{"compound": "orthorhombic CSr3", "space_group": "Cmme", "system": "on the lattice of Ba3C", "method": "hybrid DFT (HSE06)", "N(E) within ~0.2 eV of EF [states/eV per atom]": 0.877}
{"compound": "rhombohedral Pd3S5Se", "space_group": "R3", "method": "r2SCAN+D3(BJ)", "N(E) within ~0.2 eV of EF [states/eV per atom]": 0.288}
{"compound": "monoclinic BaCu2InSSe3", "space_group": "Cm", "system": "-4.5% uniaxial strain along [010]", "method": "vdW-DF-C09", "N(E) within ~0.2 eV of EF [states/eV per atom]": 0.420}
{"compound": "Hf2LiNi3Al2", "space_group": "P3m1", "system": "on the lattice of Hf2PdNi3Al2", "method": "DFT (r2SCAN)", "N(E) within ~0.2 eV of EF [states/eV per atom]": 0.544}
{"compound": "hexagonal Al3MnSi2Zr3", "space_group": "P-62m", "method": "rMS-RPBEl", "N(E) within ~0.2 eV of EF [states/eV per atom]": 0.446}
{"compound": "L10 FeNi", "system": "-2.4% uniaxial strain along [001]", "method": "WC", "N(E) within ~0.2 eV of EF [states/eV per atom]": 0.647, "mean Fermi velocity ⟨vF⟩ [10⁵ m/s]": 4.372, "spin polarization near the Fermi level [%]": -33.51, "maximum spin magnetic moment on a single atom [μB]": 2.569, "experiment": "unstrained FeNi (alloy, Fm-3m): ordered moment = 2.6 μB (for Fe, neutron diffuse scattering)"}
{"compound": "monoclinic Cr2S6Ti", "space_group": "C2/m", "system": "+0.75% uniaxial strain along [010]", "method": "DFT (LDA)", "remark": "doubtful: the run may have ended in a false, metastable or unconverged electronic or spin state", "N(E) within ~0.2 eV of EF [states/eV per atom]": 1.477, "maximum spin magnetic moment on a single atom [μB]": 0.000}
{"compound": "tetragonal Au3CuLa2Pb4", "space_group": "P-4m2", "method": "SCAN+rVV10", "remark": "doubtful", "N(E) within ~0.2 eV of EF [states/eV per atom]": 0.350}
{"compound": "trigonal Se4Te2VW2", "space_group": "P3m1", "method": "rVV10", "N(E) within ~0.2 eV of EF [states/eV per atom]": 0.223, "spin polarization near the Fermi level [%]": -14.27, "maximum spin magnetic moment on a single atom [μB]": 0.860}
{"compound": "hexagonal DyGa2LaNi4", "space_group": "P-6m2", "method": "DFT-PBEsol", "N(E) within ~0.2 eV of EF [states/eV per atom]": 1.375, "spin polarization near the Fermi level [%]": -57.03, "maximum spin magnetic moment on a single atom [μB]": 4.743}
{"compound": "MoTa2Nb4", "space_group": "C2/m", "method": "WC", "N(E) within ~0.2 eV of EF [states/eV per atom]": 1.153}
{"compound": "monoclinic Ag2PtTi", "space_group": "P21/m", "system": "on the lattice of TiPtCo2", "method": "HSE12s", "N(E) within ~0.2 eV of EF [states/eV per atom]": 0.438}
{"compound": "tetragonal As4Ca2HgMg", "space_group": "I-4m2", "system": "on the lattice of Ba2MgHgAs4", "method": "DFT-PBEsol", "N(E) within ~0.2 eV of EF [states/eV per atom]": 0.242}
{"compound": "hexagonal ZrO", "space_group": "P-62m", "system": "at 15 GPa", "method": "HSE12s", "N(E) within ~0.2 eV of EF [states/eV per atom]": 0.017}
{"compound": "rhombohedral CCuMn2", "space_group": "R-3m", "system": "on the lattice of Mn2ZnC", "method": "DFT (r2SCAN)", "N(E) within ~0.2 eV of EF [states/eV per atom]": 0.370, "mean Fermi velocity ⟨vF⟩ [10⁵ m/s]": 3.632, "spin polarization near the Fermi level [%]": -55.18, "maximum spin magnetic moment on a single atom [μB]": 2.947}
{"compound": "hexagonal Co4CuPd", "space_group": "P-6", "system": "on the lattice of Co4NiCu", "method": "DFT-PBEsol", "N(E) within ~0.2 eV of EF [states/eV per atom]": 0.866, "spin polarization near the Fermi level [%]": -68.49, "maximum spin magnetic moment on a single atom [μB]": 1.652, "magnetocrystalline anisotropy energy (positive for an easy axis) [meV atom⁻¹]": 0.030, "volumetric magnetocrystalline anisotropy Kmc (positive for easy axis, negative for easy plane) [MJ/m³]": 0.459, "element-resolved orbital moment for the most magnetic element [μB]": 0.062}
{"compound": "orthorhombic Hf5O2Zn2Zr", "space_group": "Amm2", "system": "at 16 GPa", "method": "r2SCAN+SOC", "N(E) within ~0.2 eV of EF [states/eV per atom]": 0.564}
{"compound": "Ti2ZnRh5", "space_group": "I4/mmm", "method": "DFT-PBEsol", "N(E) within ~0.2 eV of EF [states/eV per atom]": 0.659}
{"compound": "cubic AgAlCuTi", "space_group": "F-43m", "system": "on the lattice of ScAgCuAl", "method": "SCAN", "N(E) within ~0.2 eV of EF [states/eV per atom]": 0.475, "mean Fermi velocity ⟨vF⟩ [10⁵ m/s]": 4.616}
{"compound": "monoclinic MoSb3W", "space_group": "Cm", "system": "at 4 GPa", "method": "DFT (r2SCAN)", "N(E) within ~0.2 eV of EF [states/eV per atom]": 0.385}
{"compound": "orthorhombic Ge2Nb2SiTi3Zr", "space_group": "Amm2", "system": "+2.4% biaxial strain in the (010) plane", "method": "DFT (r2SCAN)", "N(E) within ~0.2 eV of EF [states/eV per atom]": 0.312, "strain-induced change in total energy [meV atom⁻¹]": 16.64, "mean in-plane stress (negative in compression) [GPa]": 6.519}
{"compound": "trigonal AsCCr4Zn2", "space_group": "P-3m1", "method": "AM05", "N(E) within ~0.2 eV of EF [states/eV per atom]": 1.065, "maximum spin magnetic moment on a single atom [μB]": 0.000}
{"compound": "hexagonal yttrium disilicide", "system": "-2% uniaxial strain along [0001]", "method": "TPSS", "N(E) within ~0.2 eV of EF [states/eV per atom]": 0.570, "mean Fermi velocity ⟨vF⟩ [10⁵ m/s]": 7.128}
{"compound": "tetragonal AlFe5Mn2", "space_group": "I4/mmm", "method": "hybrid DFT (HSE06)", "remark": "doubtful: the cell isn't fully relaxed", "N(E) within ~0.2 eV of EF [states/eV per atom]": 0.329, "spin polarization near the Fermi level [%]": -28.28, "maximum spin magnetic moment on a single atom [μB]": 3.747}